Calculated properties

Boltzmann equation in r2SCAN+rVV10 predicts that Ba8AgP5 (I-4) (temperature: 300) has a mean lattice thermal conductivity in r2SCAN with dispersion forces at 300 K of 1.12 W/(m K), a lattice thermal conductivity in its worst direction at 300 K by the Boltzmann equation in r2SCAN of 1.10 W/(m K), a ratio of the best direction's lattice thermal conductivity to the worst's at 300 K by the Boltzmann equation in r2SCAN of 1.05, a mean width of the phonons, as a share of their frequency, at 300 K by the Boltzmann equation in r2SCAN of 3.30 % and a share of the lattice thermal conductivity that is tunnelling between modes at 300 K by the Boltzmann equation in r2SCAN of 15.00 %. Boltzmann equation in r2SCAN+rVV10 predicts that zincblende MgSe (temperature: 300) has a mean lattice thermal conductivity at 300 K by the Boltzmann equation in r2SCAN of 25.37 W/(m K), a lattice thermal conductivity in r2SCAN with dispersion forces at 300 K in the worst direction of 25.4 W/(m K), a ratio of the best direction's lattice thermal conductivity to the worst's at 300 K by the Boltzmann equation in r2SCAN of 1.00, a mean width of the phonons, as a share of their frequency, at 300 K by the Boltzmann equation in r2SCAN of 0.69 % and a share of the lattice thermal conductivity that is tunnelling between modes at 300 K by the Boltzmann equation in r2SCAN of 0.69 %. r2SCAN+rVV10 gives the (010) surface of ThPa2Te3 (Cmcm) a surface energy of 0.70 J/m2. r²SCAN predicts that Cu13Al3 (No. 38) has a ratio of the second-greatest to the greatest of the three principal plasma energies of 0.92, a share of sunlight that a flat surface absorbs of 20 %, a transmittance of daylight through a film 10 nm thick of 46 %, a plasmonic quality −ε1/ε2 at 633 nm of 2.76, a reflectance at 633 nm of 84 % and a contrast of the reflectance between polarisations at 633 nm of 1 points. r2SCAN+rVV10 gives the (103) chalcopyrite TlAgTe2 surface a surface energy of 0.38 J/m2. phonons alone in r2SCAN, at 300 K gives Co5Si9P (No. 82) (spin-orbit: if heavy) a phonon-limited resistivity at 300 K of 10.27 μΩ cm and a mean free path of electrons at 300 K in r2SCAN, with any correction for spin-orbit coupling of 12.0 nm. r²SCAN predicts that the (10-10) surface of Mn3Al5N8 (P3m1) has a surface energy of 1.85 J/m2. r²SCAN predicts that triclinic RhBi2 has a plasma energy in r2SCAN of 1.77 eV, a resistivity at 300 K of a square wire 8 nm wide in r2SCAN of 135.3 μΩ cm, a phonon-limited resistivity at 77 K by Ziman's formula in r2SCAN of 12.45 μΩ cm, a Drude lifetime of the electrons at 300 K in r2SCAN of 26.1 fs, a rise of the phonon-limited resistivity with temperature at 300 K in r2SCAN of 0.344 % per K and a ratio of the highest to the lowest resistivity by direction of 2.08. r²SCAN predicts that LaMg3Pd2 (P6/mmm) has a shear modulus of 28 GPa and a Young's modulus of 75 GPa. r²SCAN gives NaCaAg4 (No. 216) a calculated band gap of 0.00 eV. r2SCAN+DMFT at 600 K with a fixed double counting predicts that KFe2P2 (No. 139) (double counting: fixed, bands: r2scan, kelvin: 600) (remark: with mostly assumed scattering) has a paramagnet's electronic thermal conductivity at 600 K by DMFT of 11.6 W/(m K). r2SCAN+rVV10 gives Cd4In8Sn4AsP15 (No. 8) (temperature: 300) a lattice thermal conductivity in its best direction at 300 K by the Boltzmann equation in r2SCAN of 21.19 W/(m K), a mean lattice thermal conductivity with one isotope of each element at 300 K by the Boltzmann equation in r2SCAN of 20.67 W/(m K), a share of the heat-carrying phonons' scattering that is by four-phonon collisions at 300 K by the Boltzmann equation in r2SCAN of 16.7 %, a free path beyond which half of the heat is carried at 300 K by the Boltzmann equation in r2SCAN of 540.2 nm, a lattice thermal conductivity along a at 300 K by the Boltzmann equation in r2SCAN of 20.69 W/(m K) and a lattice thermal conductivity along b at 300 K by the Boltzmann equation in r2SCAN of 18.69 W/(m K). r2SCAN+rVV10 predicts that TlIn3F6 (No. 123) has a density of 6.28 g/cm³, an energy above competing phases of 205 meV/atom, a cohesive energy of 3.67 eV/atom and a states at Fermi level of 0.19 per eV per atom. r2SCAN+D4 predicts that GaGeSe (P-3m1) has a calculated Kane energy of the transition across the least direct gap of 0.72 eV. GGA-PBEsol gives Ba4HgSi (P21/m) a bulk modulus of 20 GPa. Meep, on r2SCAN gives LuHfCN (P4/mmm) a wire grid's extinction ratio at 193 nm of 34.3 dB and a wire grid's transmittance at 193 nm of 27 %. HSE gives BaLa2O4 (Fd-3m) a highest vibration at Γ, without the longitudinal shift, in HSE06 of 495 cm⁻¹, a strength of the strongest infrared line in HSE06 of 2072 km/mol per formula unit, a strength per volume of all the infrared lines in HSE06 of 39.64 km/mol per Å³ and a share of the strongest infrared line in the strength of all, in HSE06 of 36 %. r²SCAN predicts that the (102) MnCoSi4 surface (No. 142) (no spin) has a surface energy of 1.79 J/m2. r²SCAN gives La2CuGe3 (No. 187) a spread of the superconducting gap over the Fermi surface in r2SCAN, with any correction for spin-orbit coupling of 115 %, a London penetration depth without defects in r2SCAN, with any correction for spin-orbit coupling of 75 nm, a coherence length without defects in r2SCAN, with any correction for spin-orbit coupling of 101 nm, a product of λ and the phonons' mean square energy in r2SCAN, with any correction for spin-orbit coupling of 112 meV² and a logarithmic mean energy of the phonons that couple in r2SCAN, with any correction for spin-orbit coupling of 6.2 meV. r2SCAN+rVV10 gives Bi2S3 (R-3m) a volume of 26.2 Å³/atom. As measured, Bi2S3 (Pnma) has a volume of 25.36 Å³/atom (diffraction). r²SCAN predicts that ZnZr6S4 (No. 63) has a density of 5.97 g/cm³, an energy above competing phases of 86 meV/atom, a cohesive energy of 5.64 eV/atom and a states at Fermi level of 0.53 per eV per atom. r2SCAN+rVV10 predicts that AlAsTe (No. 62) has a bulk modulus of 22 GPa. r²SCAN predicts that SnSiO4 (No. 141) has a magnetic moment of 0.00 μB/atom. r²SCAN gives BaReOsB2 (I-4m2) a volume of 18.7 Å³/atom. Boltzmann equation in r2SCAN gives MgZnO2 (No. 26) (temperature: 300) a mean lattice thermal conductivity at 300 K by the Boltzmann equation in r2SCAN of 33.23 W/(m K), a lattice thermal conductivity in r2SCAN at 300 K in the worst direction of 28.2 W/(m K), a ratio of the best direction's lattice thermal conductivity to the worst's at 300 K by the Boltzmann equation in r2SCAN of 1.38, a mean width of the phonons, as a share of their frequency, at 300 K by the Boltzmann equation in r2SCAN of 0.83 % and a share of the lattice thermal conductivity that is tunnelling between modes at 300 K by the Boltzmann equation in r2SCAN of 0.50 %. r2SCAN+U predicts that Cd2NiMnO4 (No. 13) has a calculated least direct gap of 0.41 eV. r²SCAN gives the (0001) PtGa surface (No. 191) (another cut) a surface energy of 1.12 J/m2. isotropic Eliashberg theory in r2SCAN gives C49 TiSi2 (Cmcm) (spin-orbit: if heavy) a superconducting temperature by isotropic Eliashberg theory of 0.0 K. r²SCAN predicts that Sc4Tc3In (No. 51) has a volume of 18.4 Å³/atom. HSE06 with spin-orbit coupling where it matters, averaged at 300 K, over all directions predicts that InGe3Te (No. 166) (carriers: both) has a mean hole mass in HSE06 of 0.23 mₑ. HSE predicts that orthorhombic LaLuO3 has a calculated least direct gap of 6.36 eV, a calculated band gap with spin-orbit coupling of 6.33 eV, a density of 8.19 g/cm³ and an energy above competing phases of 9 meV/atom. In the lab, it shows an optical gap of 5.6 eV (at an unstated temperature, on a single crystal) and an optical gap of 5.6 eV (perovskite). HSE gives Ag2CdGeTe2Se2 (No. 5) a least vertical distance from the electrons' band to the next, near its edge, in HSE06, up to 5 eV of 1.71 eV.